At the GW (G0W0 from r2SCAN) level, In4AlAs5 [I-4m2, No. 119] shows a calculated band gap of 0.79 eV.

At the PBEsol+DMFT level, NbTa2Mo [F-43m, No. 216] shows a calculated band gap of 0.00 eV.

According to HSE06 hybrid DFT, Rb2AgTlI4 [P2/m] has a calculated band gap of 3.74 eV.

At the DFT (PBEsol) level, cubic BaZrO3 [Pm-3m, No. 221] shows a calculated band gap of 3.16 eV. When BaZrO3 (Pm-3m) is measured, the band gap is 4.97 eV (powder, 295 K, diffuse reflectance).

According to HISS, CO2 [R-3c] (at 1 GPa) has a calculated band gap of 9.61 eV.

According to DFT (PBEsol), Bi2Si2O7 [C2/m, No. 12] has a calculated band gap of 2.30 eV.

According to HSE06 hybrid DFT, Cs2NaAsBr5Cl [I4mm] has a calculated band gap of 3.30 eV.

At the r2SCAN meta-GGA level, LuSbO4 [I41/a] (on the lattice of LaSbO4) shows a calculated band gap of 2.45 eV.

According to HSE06 hybrid DFT, Cd2Mn5Te7 [R3m] (on the lattice of Cd2Zn5Te7) has a calculated band gap of 1.39 eV.

At the HSE06 hybrid DFT level, MgYCu2 [Fm-3m, No. 225] (lattice fixed to that of MgYAu2) shows a calculated band gap of 0.00 eV.

According to HSE06 hybrid DFT, GaSiCN [P3m1, No. 156] has a calculated band gap of 4.14 eV.

At the DSH level, In3Al3Sb2As4 [P3m1, No. 156] (under biaxial strain of -2% in the (11-20) plane) shows a calculated band gap of 1.04 eV.

At the HSE06 hybrid DFT level, W3As4 [I4/mmm, No. 139] shows a calculated band gap of 0.00 eV.

At the r2SCAN meta-GGA level, HgIn4Sb4S [R3m, No. 160] (ε_[1-100] = +1%, uniaxial) shows a calculated band gap of 0.00 eV.

According to HSE06 hybrid DFT, CaSnO2S [P4mm, No. 99] has a calculated band gap of 1.83 eV.

According to MS-B86bl, MgMo2Rh3 [P4/mmm, No. 123] has a calculated band gap of 0.00 eV.

At the WC level, HfGeN2O [I4mm, No. 107] (remark: doubtful: the gap is so narrow that the bands may be crossed or inverted) shows a calculated band gap of 0.10 eV.

According to HSE06 hybrid DFT, Sc6SiGeC2 [Fm-3m, No. 225] (under biaxial strain of -1.6% in the (001) plane) has a calculated band gap of 0.00 eV.

According to DFT-LDA, InIBr2 [Cm, No. 8] has a calculated band gap of 1.86 eV.

At the mBEEF level, IrRh [P-6m2] shows a calculated band gap of 0.00 eV.

According to DD-r2SCANH, Na3In3SeS5 [P31m, No. 157] has a calculated band gap of 3.36 eV.

According to HSE06 hybrid DFT, A15 V3Ir (ε_[001] = +3%, uniaxial) has a calculated band gap of 0.00 eV. In the lab, unstrained V3Ir (A15, Pm-3n) shows a band gap of 0 eV (a metal, no gap).

At the r2SCAN+SOC level, RuAuZn2 [P4/mmm, No. 123] shows a calculated band gap of 0.00 eV.

At the DFT-LDA level, Cs4SiCN4 [C2/m, No. 12] shows a calculated band gap of 1.12 eV.

At the HSE06 hybrid DFT level, Sc2ZnAg [Fm-3m, No. 225] shows a calculated band gap of 0.00 eV.

At the M06-HF level, MgZn2S3 [P3m1, No. 156] (lattice fixed to that of MgZn2Se3) shows a calculated band gap of 7.66 eV.

At the HSE06 hybrid DFT level, Y3GaAlN5 [I4mm, No. 107] shows a calculated band gap of 1.05 eV.

At the PBEsol+DMFT level, MnTiF6 [Fm-3m] (+1% uniaxial strain along [111]) shows a calculated band gap of 4.76 eV.

At the PBEsol+DMFT level, Zr2RuZn [P4/mmm, No. 123] shows a calculated band gap of 0.00 eV.

According to SCAN+rVV10, FrRbK2OI2 [I4mm, No. 107] has a calculated band gap of 1.61 eV.

At the MS-PBEl level, GeSn2 [P3m1, No. 156] shows a calculated band gap of 0.00 eV.

At the DFT-LDA level, AlGe3C3N [Pm, No. 6] shows a calculated band gap of 1.85 eV.